Calculated properties

MoSI in F-43m (start: r²SCAN) was studied in G₀W₀@r2SCAN, where its minimum over k of Ec(k) − Ev(k) in r2SCAN-based G0W0 equals 1.72 eV and its offset of the smallest direct gap above the band gap in G0W0 starting from r2SCAN equals 0.06 eV. Within DFT (r2SCAN), the aluminum molybdenum fluoride AlMoF₆ in R-3 is found to have a maximum local moment m_max of 1.74 Bohr magnetons, a magnetic polarization J of 0.36 T and an energy by which FM order is favored over the best competing order of 0.0 meV per magnetic atom. Within r2SCAN+rVV10, Na₂SeI₆ in R-3 is found to have a volume of 36.2 A^3/atom. Within DFT (r2SCAN), Sr₂InBSe₅ in Pmc2₁ is found to have a formation energy per atom of -1.27 eV atom⁻¹. Within PBE+U, the sodium nickel osmium oxide Na₂NiOsO₆ in P2₁/c is found to have a volume of 11.4 A^3/atom. the sodium iron selenide NaFeSe₂ in Fdd2 was studied in r2SCAN+rVV10, where its crystallographic density Dx equals 4.02 g/cm3 and its cohesive energy (E_coh) equals 3.60 eV atom⁻¹. ThCo2Ge2 in I4/mmm was studied in DFT-PBE, where its volume equals 16.9 A^3/atom. Eu2RuRhSi2 in P-4m2 was studied in DFT-PBE, where its magnetization M equals 2.41 μB/atom. the strontium calcium chloride SrCa₂Cl₆ in Immm was studied in r2SCAN+rVV10, where its magnetization M equals 0.00 μB/atom. Within DFT (r2SCAN), the strontium aluminum osmium oxide Sr₂AlOsO₆ in Fm-3m is found to have a formation energy per atom of -2.63 eV atom⁻¹. Within DFT (r2SCAN), Na₃NCl₆ in C2/m is found to have a formation energy per atom of -1.25 eV atom⁻¹. Within DFT (r2SCAN), the thorium titanium hydride ThTi₂H₆ in R3 is found to have a computed electronic band gap of 0.00 eV. Within DFT (r2SCAN), the tantalum nickel boride TaNiB in P-62m is found to have a crystallographic density Dx of 12.73 g/cm3, a formation energy with respect to competing phases of 72 meV atom⁻¹, a cohesive energy (E_coh) of 6.87 eV atom⁻¹ and a density of states at the Fermi energy of 0.27 per eV per atom. Within hybrid DFT (HSE06), ZnBe2S3 in P-4m2 is found to have a computed electronic band gap of 3.79 eV. Cr2O5 in C2/c (element: Li) was studied in r2SCAN+U, where its computed band gap after filling with lithium equals 0.32 eV. Within DFT (r2SCAN), the neptunium plutonium boride NpPuB₈ in Cmmm is found to have a magnetization M of 0.00 μB/atom. the barium cobalt antimonide BaCo₂Sb₂ in I4/mmm was studied in r2SCAN+rVV10, where its formation energy per atom equals -0.37 eV atom⁻¹. the sodium mercury oxide Na₂HgO₂ in Fddd was studied in DFT (r2SCAN), where its magnetization M equals 0.00 μB/atom. Within hybrid DFT (HSE06), the lithium zinc oxide Li₂ZnO₂ in P222 is found to have a computed electronic band gap of 4.30 eV. Within DFT (r2SCAN), Cu3SbS3 in R3c is found to have a crystallographic density Dx of 5.07 g/cm3 and a cohesive energy (E_coh) of 3.55 eV atom⁻¹. Experiment gives Cu3SbS3 (skinnerite, P21/c) a density of 5.1 g/cm³ (calculated from X-ray cell). Within DFT (r2SCAN), CoVO(AsO₄) in C2/c is found to have a volume of 11.7 A^3/atom. Ca2Ni5O8 in Immm was studied in PBE+U, where its maximum local moment m_max equals 1.69 Bohr magnetons, its magnetic polarization J equals 0.14 T, its magnitude of the spin polarization at the Fermi level equals 98 % and its energy by which FM order is favored over the best competing order equals -49 meV per magnetic atom. Within PBEsol, harmonic, the potassium silver thorium sulfide KAgThS₃ in Cmcm is found to have a softest optical mode frequency at q = 0 in GGA-PBEsol (negative if unstable) of 47 cm-1, a highest zone-centre vibrational frequency in PBEsol neglecting LO–TO splitting of 305 cm-1, a PBEsol frequency of the softest cell-doubling mode (negative values denote imaginary modes) of 14 cm-1, a most negative imaginary-mode wavenumber calculated with the PBEsol functional (0 if none) of 0 cm-1, a maximum phonon frequency (PBEsol) of 305 cm-1 and a centroid of the PBEsol phonon density of states of 158 cm-1. the europium aluminum uranium oxide Eu₂AlUO₆ in Fm-3m was studied in DFT (r2SCAN), where its formation energy per atom equals -3.36 eV atom⁻¹. Within DFT (r2SCAN), the potassium copper aluminum antimonide K₂CuAlSb₂ in Ibam is found to have a magnetization M of 0.00 μB/atom. Within GW (G₀W₀@r2SCAN), matlockite (lead chloride fluoride) (start: r²SCAN) is found to have a computed electronic band gap of 5.43 eV. Experimentally, PbClF (P4/nmm) has a band gap of 5.2 eV (single crystal, reflection spectroscopy). the potassium sodium aluminum phosphide K₂NaAlP₂ in Ibam was studied in r2SCAN+rVV10, where its volume equals 24.8 A^3/atom. intermetallic Rh₂FeSn in I4/mmm was studied in DFT (r2SCAN), where its volume equals 14.9 A^3/atom. the sodium calcium hafnium oxide Na₂CaHfO₄ in C2/m was studied in PBEsol ΔSCF, where its Stokes shift of the Ce³⁺ emission equals 0.26 eV and its energy gap from the Ce³⁺ 5d level up to the bottom of the conduction band equals 0.46 eV. Within DFT-PBE, the potassium cobalt telluride KCo₂Te₂ in I4/mmm is found to have a magnetization M of 0.39 μB/atom. KSrTiNbO₆ in Pmn2₁ was studied in DFT (r2SCAN), where its formation energy per atom equals -3.11 eV atom⁻¹. Within r2SCAN+rVV10, Na3PS4 in I-43m is found to have a crystallographic density Dx of 2.29 g/cm3, a formation energy with respect to competing phases of 6 meV atom⁻¹ and a cohesive energy (E_coh) of 3.46 eV atom⁻¹. As measured, it has a density of 2.2 g/cm³ (cubic, approximate value).